Computed values

* Mg3ScAg4 (P4/mmm), P4/mmm order with 33% unlike pairs: GGA-PBE D_calc 5.993 g/cm^3, mean NN distance 2.903 angstrom
* PtNiSi (platinum nickel silicide) (F-43m, #216): r²SCAN DOS near EF (about ±0.2 eV) 0.575 states/eV per atom, Fermi-surface average of vF 7.060 10⁵ m/s
* hcp Ag (P63/mmc), -1.5% biaxial strain in the (0001) plane: PET-OMat-S (machine-learned potential) (remark: without LO-TO splitting) top zone-centre optical mode 159 cm^-1
* In3Cu5O4 (Pm), at 8 GPa: PET-MAD-S 1.6 (machine-learned potential) volume per atom 13.4 Å³/atom
* Al3PAsSb (Cm, #8), +1.5% (001) biaxial strain: GGA-PBE volume per atom 25.1 Å³/atom
* Na2S (sodium sulfide) (P6_3/mmc, #194): GGA-PBE volume per atom 20.8 Å³/atom [measured: Na2S (Fm-3m): volume 23.39 Å³/atom (diffraction)]
* Ta3Nb5N8 (tantalum niobium nitride) (P3m1, #156), -0.8% (0001) biaxial strain: GGA-PBE DOS near EF (about ±0.4 eV) 0.101 states/eV per atom
* PbSnSeTe (P4/mmm), +3% biaxial strain in the (001) plane, other dimensions held: GGA-PBEsol energy difference ΔE with respect to the unstrained lattice 20.51 meV/atom, average in-plane normal stress (+ tensile, − compressive) 3.394 GPa
* Ti4CN3 (C2/m, #12): GGA-PBE computed electronic band gap 0.00 eV
* SnSi9 (tin silicide) (R3m, #160): GGA-PBE E_f 0.07 eV atom⁻¹
* CuZr intermetallic (Pm-3m, #221), -1% [110] uniaxial strain: r²SCAN DOS near EF (about ±0.2 eV) 1.381 states/eV per atom, Fermi-surface average of vF 2.919 10⁵ m/s, energy difference ΔE with respect to the unstrained lattice 0.259 meV/atom, applied uniaxial stress (σ > 0 for tension) -0.574 GPa
* In2Al2N3As (Pm), +3.38% shear strain between [100] and [010]: PET-MAD-S 1.6 (machine-learned potential) energy difference ΔE with respect to the unstrained lattice 2.899 meV/atom, shear stress σs 1.760 GPa
* NaAgCl2 (sodium silver chloride) (R-3m, #166): PBE+D3(BJ) (remark: doubtful) harmonic mean of the directional hole effective masses 1.728 m_0
* CaLiBi (P4/nmm): r²SCAN E_f -0.94 eV atom⁻¹
* GaIn5Te2Se4 (P3m1, #156), +1% [11-20] uniaxial strain: PBE+D3(BJ) volume per atom 30.4 Å³/atom
* PbCdS2 (lead cadmium sulfide) (Cm, #8), -0.75% [001] uniaxial strain: PET-OMat-S (machine-learned potential) volume per atom 23.8 Å³/atom
* Hg3MgS3Se (Pm, #6): GGA-PBE D_calc 6.187 g/cm^3, mean NN distance 2.557 angstrom, a-axis length 6.932 angstrom, b 4.245 angstrom, c lattice constant 7.308 angstrom, β angle of the conventional unit cell 90.01 °
* CuScSn2O6 (Amm2): r²SCAN D_calc 5.615 g/cm^3, mean NN distance 2.007 angstrom, a-axis length 8.033 angstrom, b 5.539 angstrom, c lattice constant 5.875 angstrom, ⟨d⟩ from the Sc site to its 5 NNs 2.182 angstrom
* SrAl2ZrO6 (strontium aluminum zirconium oxide) (P4/mmm, #123), pressure: 4 GPa: GGA-PBE CBM effective mass 0.59 m_0
* In3ScBi2Sb2Te12, 2D sheet, under an in-plane biaxial strain of +3%: GGA-PBE E_vac − E_VBM 5.28 eV
* Mn2Ta2O7 (manganese tantalum oxide) (Fd-3m, #227), -0.8% (001) biaxial strain: GGA-PBE (remark: not the ground state) D_calc 7.084 g/cm^3, mean NN distance 2.041 angstrom, minimum first-shell distance around Mn 2.231 angstrom, longest Mn bond length in the first coordination shell 2.231 angstrom, strain along the (001) plane normal 0.543 %
* TaNb intermetallic (P4/nmm, #129): GGA-PBE DOS near EF (about ±0.2 eV) 1.467 states/eV per atom
* CoPdAuIn intermetallic (F-43m, #216), pressure: 4 GPa: r²SCAN+rVV10 magnetic moment 0.52 μB per atom
* PtPd intermetallic (I4_1/amd, #141), [001]–[110] shear strain: +2.4%: EAM (force field) energy difference ΔE with respect to the unstrained lattice 2.348 meV/atom, shear stress σs 2.117 GPa